Calculated properties

| Crystal | Space group | Functional | Remark | Result | measured |
|---|---|---|---|---|---|
| Pb2NiF6 | P42/ncm | r²SCAN+U | - | maximum local magnetic moment 1.73 μB; saturation magnetization 0.00 T; E(lowest non-FM order) − E(FM) -42 meV per magnetic atom | - |
| MoVC2 | P63/mmc | r2SCAN | - | maximum local magnetic moment 0.77 μB; saturation magnetization 0.30 T; abs((N_↑ − N_↓)/(N_↑ + N_↓)) at EF 90 %; E(lowest non-FM order) − E(FM) 33 meV per magnetic atom | - |
| ScTh2Si2 | P4/mbm | r2SCAN | the magnetic order is undecided | maximum local magnetic moment 0.12 μB; saturation magnetization 0.04 T; abs((N_↑ − N_↓)/(N_↑ + N_↓)) at EF 8 %; E(lowest non-FM order) − E(FM) 2 meV per magnetic atom | - |
| Sn4NiMn4 | P4/mcc | r2SCAN | - | maximum local magnetic moment 3.77 μB; saturation magnetization 0.00 T; abs((N_↑ − N_↓)/(N_↑ + N_↓)) at EF 0.00 %; E(lowest non-FM order) − E(FM) -27 meV per magnetic atom | - |
| GdSrSiN3 | Cmce | r2SCAN | - | maximum local magnetic moment 6.88 μB; saturation magnetization 0.00 T; E(lowest non-FM order) − E(FM) -2 meV per magnetic atom | - |
| Nb3Ba5O13 | P63/m | r2SCAN | - | maximum local magnetic moment 0.92 μB; saturation magnetization 0.00 T; E(lowest non-FM order) − E(FM) -4 meV per magnetic atom | - |
| Co3Ga3Ge | R-3m | r2SCAN | - | maximum local magnetic moment 0.60 μB; saturation magnetization 0.21 T; abs((N_↑ − N_↓)/(N_↑ + N_↓)) at EF 22 %; E(lowest non-FM order) − E(FM) 12 meV per magnetic atom | - |
| FeMnYO4 | P2/m | r2SCAN | - | maximum local magnetic moment 3.82 μB; saturation magnetization 0.00 T; E(lowest non-FM order) − E(FM) -192 meV per magnetic atom | - |
| spinel Ni2GeO4 | - | r²SCAN+U+rVV10 | - | maximum local magnetic moment 1.70 μB; saturation magnetization 0.00 T; E(lowest non-FM order) − E(FM) -3 meV per magnetic atom | ordered moment 2.2 μB (cubic, for Ni, 4.2 K) |
| PdIr5RhMn5Cr | I4mm | r2SCAN | - | maximum local magnetic moment 3.84 μB; saturation magnetization 0.00 T; abs((N_↑ − N_↓)/(N_↑ + N_↓)) at EF 0.00 %; E(lowest non-FM order) − E(FM) -253 meV per magnetic atom | - |
| Al3FeNbSc | P63mc | r2SCAN | - | maximum local magnetic moment 2.61 μB; saturation magnetization 0.00 T; abs((N_↑ − N_↓)/(N_↑ + N_↓)) at EF 0.00 %; E(lowest non-FM order) − E(FM) -164.3 meV per magnetic atom | - |
| VTiCa2O6 | P21/c | HSE06 | the magnetic order is undecided | maximum local magnetic moment 0.77 μB; saturation magnetization 0.11 T; E(lowest non-FM order) − E(FM) 0.0 meV per magnetic atom | - |
| Ta2Mn2Mg2O9 | P-3c1 | HSE06 | - | maximum local magnetic moment 4.22 μB; saturation magnetization 0.00 T; E(lowest non-FM order) − E(FM) -38 meV per magnetic atom | - |
| Be3Tc | P63/mmc | r2SCAN | - | maximum local magnetic moment 0.30 μB; saturation magnetization 0.12 T; abs((N_↑ − N_↓)/(N_↑ + N_↓)) at EF 12 %; E(lowest non-FM order) − E(FM) 6 meV per magnetic atom | - |
| Zn8Cd7GdAsTe7Se8 | Cm | r²SCAN+rVV10 | the magnetic order is undecided | maximum local magnetic moment 7.00 μB; saturation magnetization 0.09 T; E(lowest non-FM order) − E(FM) 0.0 meV per magnetic atom | - |
| CoSn | P63/mmc | r2SCAN | the magnetic order is undecided | maximum local magnetic moment 1.35 μB; saturation magnetization 0.00 T; abs((N_↑ − N_↓)/(N_↑ + N_↓)) at EF 0.00 %; E(lowest non-FM order) − E(FM) -3 meV per magnetic atom | - |
| Nb6LiO12 | C2/c | r²SCANh | the magnetic order is undecided | maximum local magnetic moment 0.16 μB; saturation magnetization 0.00 T; E(lowest non-FM order) − E(FM) -14 meV per magnetic atom | - |
| Hf13AuZn14O42 | P1 | HSE06 | the magnetic order is undecided | maximum local magnetic moment 0.37 μB; saturation magnetization 0.01 T | - |
| K2MnSO4F3 | Pbcn | r²SCAN+U | - | maximum local magnetic moment 3.26 μB; saturation magnetization 0.00 T; E(lowest non-FM order) − E(FM) -15 meV per magnetic atom | - |
| AlFeHf | P-62m | r2SCAN | - | maximum local magnetic moment 1.97 μB; saturation magnetization 0.07 T; abs((N_↑ − N_↓)/(N_↑ + N_↓)) at EF 5 % | - |
| Co4ScB4 | P42/nmc | r2SCAN | - | maximum local magnetic moment 0.59 μB; saturation magnetization 0.00 T; abs((N_↑ − N_↓)/(N_↑ + N_↓)) at EF 0.00 %; E(lowest non-FM order) − E(FM) -9 meV per magnetic atom | - |
| VTiO4 | C2/m | r²SCAN+U+rVV10 | the magnetic order is undecided | maximum local magnetic moment 0.72 μB; saturation magnetization 0.17 T; E(lowest non-FM order) − E(FM) 0.0 meV per magnetic atom | - |
| InMn2SbO6 | R3 | r²SCAN+U | - | maximum local magnetic moment 4.22 μB; saturation magnetization 0.00 T; E(lowest non-FM order) − E(FM) -11.7 meV per magnetic atom | InMn2SbO6 (alloy, R3): ordered moment 3.2 μB (for Mn, 2 K, neutron powder diffraction) |
| ZrTiMnAl3 | P63mc | r2SCAN | - | maximum local magnetic moment 3.33 μB; saturation magnetization 0.00 T; abs((N_↑ − N_↓)/(N_↑ + N_↓)) at EF 0.00 %; E(lowest non-FM order) − E(FM) -134 meV per magnetic atom | - |
| TlGdSe2 | Fd-3m | r2SCAN | - | maximum local magnetic moment 6.99 μB; saturation magnetization 0.00 T; E(lowest non-FM order) − E(FM) -3 meV per magnetic atom | - |
| Fe12B4As3 | P42/mmc | r2SCAN | the magnetic order is undecided | maximum local magnetic moment 2.57 μB; saturation magnetization 1.64 T; abs((N_↑ − N_↓)/(N_↑ + N_↓)) at EF 44 %; E(lowest non-FM order) − E(FM) 2 meV per magnetic atom | - |
| NbSi2N4 | P-6m2 | r2SCAN | - | maximum local magnetic moment 0.37 μB; saturation magnetization 0.00 T; E(lowest non-FM order) − E(FM) -5 meV per magnetic atom | - |
| La2TlO2 | I4/mmm | r2SCAN | - | maximum local magnetic moment 0.62 μB; saturation magnetization 0.00 T; E(lowest non-FM order) − E(FM) -61 meV per magnetic atom | - |
| PtNi2 | Amm2 | r2SCAN | the magnetic order is undecided | maximum local magnetic moment 0.93 μB; saturation magnetization 0.58 T; abs((N_↑ − N_↓)/(N_↑ + N_↓)) at EF 66 %; E(lowest non-FM order) − E(FM) 3 meV per magnetic atom | - |
| Cu10Ag12Li12Se3I32 | P3 | r²SCAN+rVV10 | the magnetic order is undecided | maximum local magnetic moment 0.17 μB; saturation magnetization 0.01 T; abs((N_↑ − N_↓)/(N_↑ + N_↓)) at EF 48 %; E(lowest non-FM order) − E(FM) 0.0 meV per magnetic atom | - |
| Sc2TaNb20S40 | P-1 | r2SCAN | the magnetic order is undecided | maximum local magnetic moment 0.13 μB; saturation magnetization 0.01 T; abs((N_↑ − N_↓)/(N_↑ + N_↓)) at EF 1 % | - |
| Ga6NiFe | Pmn21 | r²SCAN+rVV10 | - | maximum local magnetic moment 0.69 μB; saturation magnetization 0.00 T; abs((N_↑ − N_↓)/(N_↑ + N_↓)) at EF 0.00 %; E(lowest non-FM order) − E(FM) -8 meV per magnetic atom | - |